ZrFe₄Hf (space group F-43m); r2SCAN meta-GGA; C44 102.2 GPa; maximum spin magnetic moment on a single atom 2.480 Bohr magnetons; Poisson's ratio from the Hill-averaged bulk and shear moduli 0.239; longitudinal sound speed in the polycrystalline material 5.337 km/s; v_t (polycrystal) 3.127 km/s; Debye characteristic temperature from elastic data 421.4 K
RuSc₆Te₂ (space group P-62m); r2SCAN meta-GGA; cell parameter a 7.743 angstrom; cell parameter along the c axis 3.847 angstrom; density 5.205 g cm⁻³; average nearest-neighbor distance 2.854 angstrom; distance from scandium to the closest atom in its first coordination shell 2.663 angstrom; longest Sc bond length in the first coordination shell 3.483 angstrom; vs expt.: a = 7.689, c = 3.835 Å (polycrystal, 1.5 K, neutron diffraction)
In₄Cu₄La₃ (space group I-43m); PET-OMat-S (machine-learned potential); lowest optical-branch frequency at the BZ center (negative for an imaginary mode) 54.16 cm⁻¹
Sn₄Cu₂NbZr (space group Cm); r2SCAN meta-GGA; distance from zirconium to the closest atom in its first coordination shell 2.979 angstrom; longest Zr bond length in the first coordination shell 3.192 angstrom
Bi₄Ba₃O₉ (space group R32); PBEsol+D3(BJ); calculated smallest direct gap 1.553 eV
willemite-II Si₃N₄, +1.5% biaxial strain in the (001) plane, other dimensions held; PBE0@PBE; calculated smallest direct gap 6.304 eV; vs expt.: unstrained Si3N4 (Fd-3m): band gap = 5.05 eV
CdAgPS₄ (space group I-4); DFT-LDA; volume 22.3 Å³ per atom
Cs2KInF4 (space group Cm); r2SCAN meta-GGA; volume 24.9 Å³ per atom
Y10CdAg (space group I4/mmm); r2SCAN meta-GGA; volume 30.6 Å³ per atom
InSbSe₂ (space group R3m); rVV10; lowest optical-branch frequency at the BZ center (negative for an imaginary mode) 49.77 cm⁻¹
CoLaGe (space group P4/nmm), spins alternating (100) planes; HSE06 hybrid DFT; total magnetic moment per atom 0.00 Bohr magnetons per atom
matlockite-type BiOBr, -4.5% biaxial strain in the (001) plane, other dimensions held; evGW0@r2SCAN; absorption edge at α = 10 μm⁻¹ 5.256 eV; reflectivity at 589 nm 17.59 %; index of refraction at 589 nm 2.445; absorption index k at 589 nm 0.000; index of refraction at 193 nm 3.475; absorption index k at 193 nm 1.521; vs expt.: BiOBr (layered BiOBr, P4/nmm): refractive index = 2.2 (nanostructure, at 1550 nm, in the basal plane, spectral ellipsometry)
PbCs₂Te₂ (space group Ibam), +1.2% biaxial strain in the (001) plane; GW (G₀W₀@r2SCAN); calculated electronic band gap 2.59 eV
PtCuNi (space group P3m1); EAM (force field); lowest optical-branch frequency at the BZ center (negative for an imaginary mode) 43.17 cm⁻¹
ZnBa₂AsSb (space group Cmc2₁); PET-OMAD-S (machine-learned potential); formation enthalpy -0.88 eV atom⁻¹
Cu6Pd2BiSb (space group P-6m2); PET-OMAD-S (machine-learned potential); formation enthalpy 0.23 eV atom⁻¹